Computed values

Formula, Space group, measured, Method, Result
AlOs, Pm-3m, -, DFT-PBE, net spin moment 0.00 Bohr magnetons per atom
GaPt2USi, P4/nmm, -, DFT-PBEsol, largest local moment 1.93 μ_B; μ_0M 0.00 T; modulus of the electron spin polarization P(E_F) 0.0 %; min(E_non-FM) − E_FM -44 meV per magnetic atom
PbCl4, P41212, "PbCl4 (C2/c): volume = 30.40 Å³/atom (150 K, diffraction)", DFT-PBE, mean atomic volume 40.3 Å³/atom
GaPO4, I-4, "GaPO4 (P3121): volume = 12.74 Å³/atom (293 K, diffraction)", r2SCAN0, mean atomic volume 15.0 Å³/atom
AlTl2F5, P4/mbm, AlTl2F5 (Cmcm): volume = 19.32 Å³/atom (diffraction), DFT-r2SCAN, mean atomic volume 17.9 Å³/atom
CuKP2S6, P1, -, DFT-HSE06, calculated E_g^dir 2.89 eV
In2ZnS4, I-4, In2ZnS4 (R3m): volume = 22.90 Å³/atom (diffraction), r2SCAN+rVV10, mean atomic volume 23.6 Å³/atom
InYBa2O5, Ima2, -, DFT-r2SCAN, crystallographic density D_x 5.74 g/cm3; decomposition energy (negative if stable) 9 meV atom⁻¹; cohesive energy 5.62 eV/atom
Mn2Ni4AlSi, P4/mmm, -, DFT-r2SCAN, net spin moment 1.16 Bohr magnetons per atom
trirutile MgBi2O6, -, -, r2SCAN+rVV10, net spin moment 0.00 Bohr magnetons per atom
V2Pb3O8, R-3m, V2Pb3O8 (P21/c): formation enthalpy = -2374 kJ/mol (298 K), DFT-PBE, ΔE_f -1.88 eV/atom
Hf2KTe6, Amm2, -, r2SCAN+rVV10, net spin moment 0.00 Bohr magnetons per atom
NbNa3O4, P2/c, "NbNa3O4 (monoclinic, C2/m): density = 3.84 g/cm³", DFT-PBE, crystallographic density D_x 3.74 g/cm3; decomposition energy (negative if stable) 9 meV atom⁻¹; cohesive energy 5.05 eV/atom
YLaN2, R-3m, -, DFT-HSE06, calculated E_g 1.03 eV
BaGaSb, Cmcm, -, DFT-PBE, ΔE_f -0.59 eV/atom
Cu2Lu, Imma, -, DFT-PBE, shear modulus 26.1 GPa; Young's modulus of elasticity 71 GPa